Calculated properties

At the MACE-MPA-0 (machine-learned potential) level, HfZrSi2O8 [P-4m2] shows an average volume per atom of 11.6 Å³/atom.

According to PBE, rhombohedral PbTa$_2$O$_6$ [R3, rhombohedral] has an average volume per atom of 14.1 Å³/atom.

Experiment gives Se (P3221) a volume of 27.26 Å³/atom (diffraction). At the r2SCAN+D3(BJ) level, trigonal Se [P3$_2$21, trigonal] (remark: doubtful: it relaxed to a cell whose proportions differ from the given one's by over 8%) shows an average volume per atom of 26.8 Å³/atom.

According to MACE-MPA-0 (machine-learned potential), Pb6CdZnSe8 [P2/m] has an average volume per atom of 28.4 Å³/atom.

Experimentally, unstrained TiO2 (I41/amd) has a volume of 11.36 Å³/atom (diffraction). At the PBEsol level, anatase (TiO$_2$) (uniaxial strain ∥ [110]: +2%) shows an average volume per atom of 11.3 Å³/atom.

At the rigid-ion Morse (force field) level, ZrTiO4 [Cm] (-0.8% uniaxial strain along [010]) shows an average volume per atom of 13.7 Å³/atom.

According to SevenNet-l3i5 (machine-learned potential), trigonal Sc$_2$InN$_3$ [P-3m1, trigonal] has an average volume per atom of 12.0 Å³/atom.

At the PBE level, rhombohedral CoAg [R-3m, rhombohedral] shows an average volume per atom of 14.6 Å³/atom.

At the MACE-MPA-0 (machine-learned potential) level, Li6CdZn [R-3m] (-2.4% biaxial strain in the (0001) plane) shows an average volume per atom of 16.9 Å³/atom.

According to SevenNet-0 (machine-learned potential), monoclinic ordered In$_{0.2}$Ga$_{0.8}$As$_{0.6}$Sb$_{0.4}$ [Cm, monoclinic] has an average volume per atom of 27.3 Å³/atom.

At the PBEsol level, rhombohedral ScGa$_2$AlO$_6$ [R3, rhombohedral] (under biaxial strain of -1% in the (0001) plane) shows an average volume per atom of 9.7 Å³/atom.

According to PBEsol, BaTiNi2Sb2 [R3m] (-2% uniaxial strain along [0001]) has an average volume per atom of 21.7 Å³/atom.

According to r2SCAN+D3(BJ), GaAlN2 [Cm] has an average volume per atom of 10.8 Å³/atom.

According to rev-vdW-DF2, monoclinic HfSiP$_2$Cl$_2$ [Pm, monoclinic] (at 0.5 GPa) has an average volume per atom of 22.7 Å³/atom.

At the r2SCAN level, In2GaAlSe6 [R3] shows an average volume per atom of 23.4 Å³/atom.

According to SevenNet-l3i5 (machine-learned potential), tetragonal PbSnO$_2$S [P4/mmm, tetragonal] has an average volume per atom of 17.4 Å³/atom.